According to r²SCAN+SOC, Hf$_{4}$Ru$_{3}$Zn in P4/mmm, no. 123 has a calculated electronic band gap of 0.00 eV.
According to DFT (PBEsol), rhombohedral Al$_{4}$C$_{3}$ in R$\bar{3}$m, no. 166 (+1.2% shear strain between [1-100] and [11-20]) has a calculated electronic band gap of 1.15 eV. As measured, unstrained Al4C3 (R-3m) has a band gap of 2.3 eV (single crystal, optical absorption).
At the DFT (PBEsol) level, Mo2In2C in P63/mmc shows a cell volume per atom of 16.3 Å³ per atom.
At the SCAN level, CrP$_{2}$ in P$\bar{6}$m2, no. 187 shows a cell volume per atom of 14.3 Å³ per atom.
At the PET-OMat-S+D3(BJ) (machine-learned potential) level, La$_{2}$S$_{2}$Se in R$\bar{3}$m, no. 166 shows a K$_{0}$ of 47 GPa.
According to rVV10, C$_{7}$H$_{3}$F$_{2}$P in P2$_{1}$/m, no. 11 has a lowest q = 0 optical phonon frequency ν$_{opt}$ (minus sign if imaginary) of 38.65 1/cm.
At the DFT (PBEsol) level, CaAg$_{2}$ in Imma, no. 74 (+1% biaxial strain in the (001) plane) shows a calculated electronic band gap of 0.00 eV.
At the DFT (PBEsol) level, Cd$_{6}$Zn$_{4}$Se$_{2}$TeS$_{7}$ in Pm, no. 6 shows a cell volume per atom of 23.9 Å³ per atom.
At the r²SCAN+D3(BJ) level, Hf$_{3}$Ti$_{2}$Se$_{9}$Te in P3m1, no. 156 (-3% uniaxial strain along [11-20]) shows a cell volume per atom of 23.9 Å³ per atom.
At the HSE06 hybrid DFT level, K3MnCl5 in I4/mcm shows a magnetic moment of 0.56 μB per atom.
At the optB88-vdW level, HfTiV$_{2}$Si$_{4}$ in Pmmm, no. 47 shows a N(E) within ~0.2 eV of E$_{F}$ of 0.692 states/eV per atom.
According to GFN1-xTB (tight binding), Al$_{5}$PAs$_{4}$ in R$\bar{3}$m, no. 166 has a cell volume per atom of 16.6 Å³ per atom.
At the r2SCAN meta-GGA level, Y$_{4}$Co$_{2}$InGa$_{3}$ in Cm, no. 8 (+3% uniaxial strain along [010], other dimensions held) shows an average nearest-neighbor distance of 2.681 angstrom, a shortest Co–neighbor distance in the first coordination shell of 2.427 angstrom and a longest Co–neighbour distance in the first coordination sphere of 3.166 angstrom.
At the DFT-LDA level, LuSiO in R$\bar{3}$m, no. 166 shows an orientationally averaged effective hole mass (harmonic average) of 0.558 m₀ and a median optical transition energy E$_{med}$ of 3.598 eV.
At the MS2 level, MnCN$_{2}$ in P6$_{3}$/mmc, no. 194 (on the lattice of CoCN2) shows a N(E) within ~0.2 eV of E$_{F}$ of 0.222 states/eV per atom, a spin polarisation near the Fermi level of -22.02 % and a maximum local spin moment of 1.028 μB.
According to DFT (PBEsol), CoAuAgIn in I-4m2 (at 1.5 GPa) has a cell volume per atom of 15.9 Å³ per atom.
At the r2SCAN meta-GGA level, Li$_{6}$UO$_{6}$ in R$\bar{3}$m, no. 166 (+3% biaxial strain in the (0001) plane) (remark: without LO-TO splitting) shows a highest phonon wavenumber at q = 0 (without LO–TO splitting) of 700 1/cm.
At the DFT (PBEsol) level, YIn$_{3}$N$_{4}$ in Pm$\bar{3}$m, no. 221 (on the lattice of ScIn3N4) shows a K$_{0}$ of 228 GPa.
According to r²SCAN+D3(BJ), Pd6Cd in R-3 (on the lattice of Pd6In) has a N(E) within ~0.2 eV of E$_{F}$ of 1.006 states/eV per atom.
At the HSE06 hybrid DFT level, Ag$_{4}$InGa in Cmcm, no. 63 (-1.5% biaxial strain in the (100) plane, other dimensions held) shows a calculated electronic band gap of 0.00 eV.
At the DFT (PBEsol) level, LiBi$_{2}$NbO$_{6}$ in P2$_{1}$/c, no. 14 shows an elastic Debye temperature θ$_{D}$ of 340.3 K.
At the HSE06 hybrid DFT level, BeZn$_{3}$Se$_{4}$ in P$\bar{4}$3m, no. 215 (+3% uniaxial strain along [001], other dimensions held) shows a calculated minimum direct band gap of 2.730 eV, an orientationally averaged effective hole mass (harmonic average) of 0.356 m₀, a ΔE vs. the undeformed cell of 5.714 meV per atom and a uniaxial stress (tension positive) of 2.804 GPa.
At the BEEF-vdW level, Co$_{3}$CuIn$_{2}$ in P3m1, no. 156 shows a N(E) within ~0.2 eV of E$_{F}$ of 1.027 states/eV per atom, a spin polarisation near the Fermi level of -65.28 % and a maximum local spin moment of 1.624 μB.
According to OFR2, HgSnBi$_{2}$ in Pmmn, no. 59 (remark: doubtful: it includes the strain energy of another functional's geometry) has a formation enthalpy of 0.09 eV atom⁻¹.